DFT results

With DFT (PBEsol), we obtain for Al5Sb3As2 (C2) a volume of 26.6 Å³ per atom.
With HSE12s, we obtain for TiRuSi (Pnma) (-2% uniaxial strain along [010]) a volume of 14.1 Å³ per atom. In experiments on unstrained TiRuSi (Ima2), the volume is 14.16 Å³/atom (diffraction).
With MACE-MPA-0 (machine-learned potential), we obtain for GaPd5P (P4/mmm) a volume of 15.2 Å³ per atom.
Calculations on Ge3Si13 (R3m) with PET-OMat-S (machine-learned potential) yield a volume of 20.9 Å³ per atom.
Calculations on bismuthinite (Bi2S3) (Pnma) (at 2 GPa) with r2SCAN+D3(BJ) yield a volume of 23.8 Å³ per atom. In experiments on Bi2S3 (Pnma) at ambient pressure, the volume is 25.35 Å³/atom (diffraction).
With DFT (PBEsol), we obtain for InNaSe2 (I-42d) a volume of 29.9 Å³ per atom. Experiment gives InNaSe2 (R-3m) a volume of 23.79 Å³/atom (diffraction).
Calculations on YPdSi (P63/mmc) with r2SCAN meta-GGA (remark: doubtful: it relaxed to a cell whose proportions differ from the given one's by over 8%) yield a volume of 20.0 Å³ per atom.
With r2SCAN meta-GGA, we obtain for Fe6MnGe6 (P6/mmm) (+1% [11-20] uniaxial strain) a volume of 13.6 Å³ per atom.
With PBE+U, we obtain for CrTiSr2O6 (P1) a volume of 12.0 Å³ per atom.
With AM05, we obtain for WC (P63/mmc) a volume of 10.3 Å³ per atom. Experiment gives WC (P-6m2) a volume of 10.38 Å³/atom (300 K, diffraction).
With DFT (PBEsol), we obtain for Rh4Cr3 (I4/mmm) a volume of 12.6 Å³ per atom.
With DFT (PBEsol), we obtain for Nb4Mo2Si3Ge (Immm) a volume of 15.3 Å³ per atom.